Simulation summary

In the lab, unstrained KTaO3 (perovskite, Pm-3m) shows a band gap of 3.5 eV.
Task: estimate the r2SCAN result for KTaO3 [Pm-3m] (+1% biaxial strain in the (001) plane).
Answer: calculated energy gap 2.51 eV

Task: estimate the LDA result for B<sub>2</sub>NP [Cm].
Answer: calculated energy gap 0.00 eV

Q: What does RPBE give for ZrTiHf<sub>2</sub>N<sub>4</sub> [I-4m2]?
A: The calculated energy gap is 0.00 eV.

In the lab, GeO2 (P42/mnm) shows a band gap of 4.68 eV (rutile, 10 K, optical absorption).
Q: What does HSE06@PBE give for argutite (germania)?
A: The calculated energy gap is 3.41 eV.